Calculated properties

HSE06 gives MnSb2Te4(001) surface (C2/m, No. 12) (outermost layer Te, subsurface Sb, from the bulk band edges) an electron affinity of 3.72 eV.
r2SCAN with HSE06 band edges predicts that a Zn-on-N antisite (Zn_N) in Mg2ZnN2 (I4/mmm, No. 139) (remark: further charges may be stable) has a number of unpaired electrons per defect of charge +3 of 0.00, a number of unpaired electrons per defect of charge +2 of 1 and a number of unpaired electrons per defect of charge +1 of 0.00.
r2SCAN with HSE06 band edges gives Nb vacancy in Ca4Nb2O9 (P21/c) (site 4e at 0.33 0.51 0.16) a number of unpaired electrons per defect of charge -5 of 0.00.
r2SCAN with HSE06 band edges gives Li incorporated on the Mg sublattice (Li_Mg) in MgP2O6 (C2/c, No. 15) (Wyckoff 4c, x = 0.25, y = 0.25, z = 0) (remark: further charges may be stable) a zero-phonon line energy E_ZPL for capture of an electron by the defect with charge 0 of 5.69 eV, a lattice relaxation energy for electron capture by the 0 charge state of 1.53 eV, an average phonon energy ⟨ħω⟩ for electron trapping at a defect of charge 0 of 104 meV, a lower limit on the Huang–Rhys factor for electron capture by a center of charge 0 of 14.6, a classical electron capture barrier for charge state 0 of 2.83 eV and a free-to-bound emission peak (radiative electron capture, initial q = 0) of 4.16 eV.
r2SCAN+rVV10 gives α-GaTe(20-1) surface (outermost layer Te, subsurface Te and Te) an outward displacement of the outermost Te atoms relative to the slab centre of -0.01 Å.
RPA+ on HSE06's orbitals gives interstitial K (K_i) diffusion in ZnO (q=+1) (remark: this method missed its lab check) a migration barrier in the (0 0 1) plane of 0.40 eV.
HSE06 predicts that an Al-on-Zn antisite (Al_Zn) in ZnAlAsS (R3m, No. 160) has a (+1/0) CTL above the VBM of 2.24 eV and a (+1/0) CTL below the CBM of 0.03 eV.
r2SCAN with HSE06 band edges predicts that a vacancy on the O sublattice (V_O) in trigonal Y2O2S has a (+2/+1) CTL above the VBM of 2.04 eV, a (+2/+1) CTL below the CBM of 2.10 eV, a (+1/0) CTL above the VBM of 2.88 eV, a (+1/0) CTL below the CBM of 1.26 eV, a (0/−1) CTL above the VBM of 3.95 eV and a (0/−1) CTL below the CBM of 0.19 eV.
r2SCAN predicts that NbPdSi(001) surface (Pnma, No. 62) (outermost layer Pd, subsurface Si) has an outward displacement of the outermost Pd atoms relative to the slab centre of -0.12 Å.
r2SCAN predicts that CsH3P2O6(011) surface (P-1, No. 2) (outermost layer 2 H, subsurface a half layer of O and O, from the bulk band edges) has an ionisation energy of 6.40 eV.
r2SCAN gives Cd5ZnO6(131) surface (C2/m, No. 12) (outermost layer Cd5ZnO6, subsurface Cd5ZnO6) an outward displacement of the outermost O atoms relative to the slab centre of 0.01 Å, an outward displacement of the outermost Cd atoms relative to the slab centre of 0.02 Å and an outward displacement of the outermost Zn atoms relative to the slab centre of -0.17 Å.
r2SCAN gives Ca3In2P4(100) surface (Pnnm, No. 58) (outermost layer a half layer of Ca, subsurface In) an outward displacement of the outermost Ca atoms relative to the slab centre of -0.28 Å.
HSE06 gives a vacancy on the Sr sublattice (V_Sr) in Sr2CoTaO6 (Fm-3m, No. 225) (remark: further charges may be stable) a (−1/−2) CTL above the VBM of 0.92 eV and a (−1/−2) CTL below the CBM of 3.06 eV.
r2SCAN with HSE06 band edges gives interstitial P in CdSiP2 (I-42d) (in the growth that favours it most) a formation energy with the Fermi level at midgap of 2.89 eV.
r2SCAN+rVV10 with HSE06 band edges predicts that an interstitial H atom (H_i) in rocksalt PbSe (Fm-3m, No. 225) (remark: further charges may be stable) has a (+1/−1) CTL above the VBM of 0.62 eV and a (+1/−1) CTL below the CBM of 0.10 eV.
r2SCAN gives orthorhombic CaSnO3(010) surface (outermost layer O, subsurface Sn, from the bulk band edges) an ionisation energy of 6.71 eV. Experiment gives CaSnO3 (Pnma) an ionisation energy of 8.305 eV (film, 12 nm, in situ UPS).
r2SCAN predicts that the (101) surface of ZrAl3-type Pd3In (I4/mmm) (ending in Pd over Pd, Pd and In and, on the other side, ending in Pd over Pd and In) has a surface energy averaged over both terminations of 1.59 J/m2 and a tensile surface stress averaged over both faces and all in-plane directions of 1.2 N/m.
r2SCAN predicts that ScTi2N(110) surface (Cmmm, No. 65) (outermost layer a half layer of Sc, subsurface Ti) has an average surface stress (f_xx + f_yy)/2 (positive in tension) of 0.8 N/m.
r2SCAN+rVV10 gives ZnAlSbTe (R3m, No. 160) an E above hull of 9 meV/atom, an energy of cohesion of 3.06 eV atom⁻¹, a ρ_calc of 4.95 g/cc and a DFT+SOC formation energy of -0.371 eV atom⁻¹.
r2SCAN predicts that the (110) surface of Mg4B6O13 (I-43m) (ending in half a plane of B over 2 O, from the bulk band edges) has an ionisation energy of 7.77 eV.
r2SCAN+rVV10 with HSE06 band edges predicts that an interstitial H atom (H_i) in Sr3P4 (Fdd2, No. 43) (growth conditions giving the lowest defect formation energy) (remark: further charges may be stable) has a defect formation energy ΔH_D,q (q = +1, E_F = E_V) of 0.37 eV and a defect formation energy ΔH_D,q (q = -1, E_F = E_V) of 2.15 eV.
r2SCAN gives the (010) surface of Ag2W2O7 (P-1) (ending in half a plane of O over O, from the bulk band edges) an ionisation energy of 7.55 eV.
DD-RSH-CAM predicts that Cl on S's site in CsSCN (Pnma) has a (+1/−1) CTL above the VBM of 2.75 eV and a (+1/−1) CTL below the CBM of 4.57 eV.
r2SCAN+rVV10 gives Ba3Al2As4(011) surface (Pnma, No. 62) (outermost layer Ba, subsurface As, from the bulk band edges) an electron affinity of 2.37 eV.
HSE06 gives YbBiCl6 (C2, No. 5) a theoretical band gap of the monolayer of 2.99 eV.
r2SCAN predicts that Ba2Cu2FeF12(010) surface (P-1, No. 2) (outermost layer a half layer of F, subsurface a half layer of F, a half layer of Fe, a half layer of F, a half layer of F and F) has a local magnetic moment of the topmost Fe atoms of 3.72 μB and a local magnetic moment of the topmost Cu atoms of 0.95 μB.
PBE0 gives a Si–Si defect pair (Si_In–Si_In) in bixbyite In2O3 (Ia-3, No. 206) a (+3/+2) CTL above the VBM of 0.66 eV.
HSE06 predicts that a C–N defect pair (C_O–N_O) in β-Ga2O3 has an E_b for Fermi level in the middle of the gap (positive means attraction) of 2.51 eV, an E_b for Fermi level at the conduction band minimum (positive means attraction) of 1.14 eV and an E_b for neutral defects (positive means attraction) of 1.92 eV.
HSE06 gives F incorporated on the S sublattice (F_S) in Ag3NbSe2S2 (Cmm2, No. 35) a (+1/0) CTL above the VBM of 1.22 eV, a (+1/0) CTL below the CBM of 1.07 eV, a (0/−1) CTL above the VBM of 1.91 eV and a (0/−1) CTL below the CBM of 0.38 eV.
r2SCAN gives La6Sn2Si(011) surface (Amm2, No. 38) (outermost layer Sn, subsurface La and, on the other side, outermost layer La, subsurface Si) a surface energy averaged over both terminations of 0.90 J/m2 and a tensile surface stress averaged over both faces and all in-plane directions of 0.0 N/m.
r2SCAN predicts that Y2MnZnC(001) surface (P4/mmm, No. 123) (outermost layer a half layer of MnZn, subsurface Y2C) has an E_vac − E_F of 3.71 eV.
r2SCAN gives a neutral vacancy on the Pt sublattice (V_Pt) in L12 Fe3Pt (Pm-3m, No. 221) (Pt-rich) a formation energy of 3.03 eV.